In3AlNAs3 [Cm, No. 8] by PBEsol -> E_form -0.10 eV/atom
MgYNi2Si2 [P-3m1] by PBEsol -> E_form -0.68 eV/atom
ordered Hf0.5Zr1.5Pd [P4mm, No. 99] by WC -> E_form -0.52 eV/atom
tantalum pentoxide [Cmmm, No. 65] by PBEsol -> E_form -2.88 eV/atom; vs lab value: Ta2O5 (β, orthorhombic): formation enthalpy -2047.3 kJ/mol
calcium hexafluorotitanate [Fm-3m, No. 225] by vdW-DF-cx -> E_form -3.79 eV/atom
PdPt2As2 [R-3m, No. 166] by r²SCAN -> E_form -0.37 eV/atom
lithium monosilicide [P3m1, No. 156] by vdW-DF-cx -> E_form -0.07 eV/atom; vs lab value: LiSi (I41/a): formation enthalpy -36.61 kJ/mol (powder, 298 K)
vanadium(III) oxychloride [C2/m, No. 12] by HSE06+D3(BJ) -> E_form -2.14 eV/atom; vs lab value: VOCl (Pmmn): formation enthalpy -602.5 kJ/mol (298 K)
Mo3Rh2Pt [P4/mmm, No. 123] by OFR2 -> E_form -0.23 eV/atom
Mg2ZnS3 [P-3m1, No. 164] by TM -> E_form -1.22 eV/atom
Ba2TaVN6 [Amm2] by PBEsol -> E_form -0.89 eV/atom
Y4AsN3 [Pm-3m, No. 221] by vdW-DF2 -> E_form -1.40 eV/atom
AgBO2 [C2/m] by N12 -> E_form -1.55 eV/atom
dimanganese boride [I4/mcm, No. 140] by AM05 -> E_form -0.52 eV/atom; vs lab value: formation enthalpy -91.6 kJ/mol (tetragonal, 298 K)
ZrNiGe [P6_3mc, No. 186] by MS-B86bl -> E_form -0.85 eV/atom
SrGeBr [R-3m] by PET-MAD-S 1.6 (machine-learned potential) -> E_form -1.51 eV/atom
CoMn3B2 [Fmm2, No. 42] by HSE06 (remark: doubtful) -> E_form -0.02 eV/atom
Ti2Co2Al [Immm, No. 71] by HSE06 -> E_form -0.22 eV/atom
CaPtCu4 [P-6m2, No. 187] by LDA (remark: doubtful: it includes the strain energy of another functional's geometry) -> E_form -0.28 eV/atom
ZrPtCuAl [F-43m, No. 216] by rSCAN (remark: doubtful: it includes the strain energy of another functional's geometry) -> E_form -0.80 eV/atom
Ag2CdGeSe2Te2 [C2, No. 5] by r²SCAN -> E_form -0.28 eV/atom
NaInGeO4 [I-4, No. 82] by r²SCAN -> E_form -1.76 eV/atom
ordered In0.5Ga0.5Sb [Pmm2, No. 25] by PBEsol -> E_form 0.03 eV/atom
In4Ni4Bi3Sb [P-43m, No. 215] by HSE06 -> E_form -0.12 eV/atom
LaSc2F3At6 [Cm, No. 8] by BEEF-vdW -> E_form -2.15 eV/atom
MoWSe3Te [P3m1] by rVV10 -> E_form -0.40 eV/atom
Ba2MgSb2 [Cmc21] by PBEsol -> E_form -0.97 eV/atom
In3GaTeSe3 [Pm] by PET-MAD-S 1.6 (machine-learned potential) -> E_form -0.54 eV/atom
In2SrF4 [I4/mmm, No. 139] by vdW-DF2 -> E_form -3.01 eV/atom
CuGeF6 [P-1, No. 2] by LDA (remark: doubtful: it includes the strain energy of another functional's geometry) -> E_form -2.22 eV/atom
Li2MgHgSb2 [P-4m2, No. 115] by SOGGA -> E_form -0.38 eV/atom
Cd2ZnSe2Te [P3m1, No. 156] by PET-MAD-S 1.6 (machine-learned potential) -> E_form -0.72 eV/atom